| Compound | Symmetry | System | measured | Theory | Remark | Result |
|---|---|---|---|---|---|---|
| tetragonal dinickel boride (Ni$_{2}$B) | I4/mcm, no. 140 | at a pressure of 6 GPa | Ni2B (I4/mcm) at ambient pressure: volume = 8.82 Å³/atom (diffraction) | DFT (LDA) | - | cell volume per atom 8.1 Å³/atom |
| YTaGe | P4/nmm | - | - | PET-OMat-S (machine-learned potential) | without LO-TO splitting | ω$_{max}$(Γ) 198 cm^-1 |
| orthorhombic tin(II) oxide (SnO) | Pmn2$_{1}$, no. 31 | [100], [001] shear strain component = +2.4% | - | r2SCAN+rVV10 | - | average nearest-neighbour interatomic distance 2.118 Å; shortest bond length from O to its first coordination sphere 2.118 Å; maximum distance from O to its first-shell neighbors 2.131 Å |
| tetragonal In$_{4}$PAs$_{2}$Sb | P$\bar{4}$2m, no. 111 | - | - | vdW-DF3-opt2 | - | formation enthalpy -0.14 eV per atom |
| orthorhombic GaIn$_{3}$P$_{2}$As$_{2}$ | Amm2, no. 38 | - | - | RS-DDH | - | calculated E$_{g}$^dir 0.607 eV |
| CsCuS | Cmcm | - | - | DD-PBE0 | - | calculated band gap 3.67 eV |
| CuZn6 | Fm-3m | - | - | PET-MAD-S 1.6 (machine-learned potential) | - | formation enthalpy 0.00 eV per atom |
| orthorhombic CuV$_{5}$ | Cmmm, no. 65 | - | - | DFT-PBEsol | - | bulk modulus B$_{0}$ 193 GPa |
| Ti5In3 | Cmmm | - | - | optPBE-vdW | - | formation enthalpy -0.09 eV per atom |
| ZnAs | Pbca | - | band gap = 0.9 eV (diffuse reflectance) | hybrid DFT (HSE06) | - | calculated band gap 0.92 eV |
| orthorhombic Ru$_{4}$WTa | Cmmm, no. 65 | - | - | AM05 | - | average DOS within approximately ±0.2 eV of the Fermi level 1.113 states/eV per atom |
| triclinic CsSiS$_{3}$ | P$\bar{1}$, no. 2 | -0.75% axial strain in the [100] direction | - | optB88-vdW | - | total energy per atom referenced to zero strain 0.387 meV per atom; longitudinal stress in uniaxial tension (+) or compression (−) -0.571 GPa |